DFT results

At the HSE06 level, Cs4TiSe4 (space group P-43m) shows a computed minimum direct band gap of 3.198 eV.
At the PET-OMAD-S (machine-learned potential) level, orthorhombic Ag₂InGaTe₄ (space group Ama2, orthorhombic) ((001)-plane biaxial strain: +1%) shows an energy relative to the unstrained structure of 0.730 meV atom⁻¹ and a mean in-plane stress (negative in compression) of 0.366 GPa.
According to revPBE, Pt2Ni2GeSi3 (space group Pm) (remark: doubtful: it includes the strain energy of another functional's geometry) has a formation energy from the elements of -0.5 eV atom⁻¹.
At the r2SCAN level, monoclinic W₂GeSiO₈ (space group C2/m, monoclinic) shows an average of the 6 shortest interatomic distances from the W site of 2.030 Å.
At the HSE06 level, Li3CuO3 (space group P42/mnm) shows a computed minimum direct band gap of 2.895 eV.
At the PBE level, monoclinic Pb₆SeTe₅ (space group C2/m, monoclinic) (ε_biax = +2.4% in the (100) plane, all other strains zero) shows a computed band-gap energy of 0.7 eV.
At the PET-OMAD-S (machine-learned potential) level, tetragonal Nb₄N₃ ((001)-plane biaxial strain: -0.8%) shows a V/N of 12 Å^3/atom.
At the PBE level, Ni2GeSi (space group Pmn21) (-2% biaxial strain in the (010) plane) shows a largest Ge–ligand distance in the first coordination shell of 2.779 Å and a (010) out-of-plane strain of 2.341 %.
According to PBE, L10 iron platinum ((001)-plane biaxial strain: +0.8%) has a (001) out-of-plane strain of -0.793 %.
According to AM05, PtNiSi (space group F-43m) (at 15 GPa) has an electronic density of states near the Fermi level (within about 0.2 eV) of 0.548 states/eV per atom and a Fermi-surface average of v_F of 7.213 10⁵ m/s.
According to PBE, cubic perovskite caesium lead fluoride (uniaxial strain ∥ [111]: -1%) has a V/N of 23 Å^3/atom. As measured, unstrained CsPbF3 (Pm-3m) has a volume of 22.12 Å³/atom (diffraction).
According to PBE, gamma′-Fe₄C ((001)-plane biaxial strain: +1%) has a net magnetization of 1.6 μB/atom.
According to r2SCAN, CsI (space group Fm-3m) (-3% biaxial strain in the (001) plane) has a hole effective mass m_h* harmonically averaged over directions of 1.153 m0, an energy relative to the unstrained structure of 10.44 meV atom⁻¹ and a mean in-plane stress (negative in compression) of -0.997 GPa.
At the r2SCAN level, trigonal Ga₃AlPSb₃ (space group P3m1, trigonal) (remark: doubtful: it includes the strain energy of another functional's geometry) shows a formation energy from the elements of -0.2 eV atom⁻¹.
According to SevenNet-0 (machine-learned potential), tetragonal SrCaCr₂Bi₄ (space group P4mm, tetragonal) (remark: not the ground state) has a C44 of 9.55 GPa.
At the LDA level, tetragonal GeBi₂Te₄ (space group I4̄m2, tetragonal) shows a lowest q = 0 optical phonon frequency ν_opt (minus sign if imaginary) of -84.58 cm⁻¹.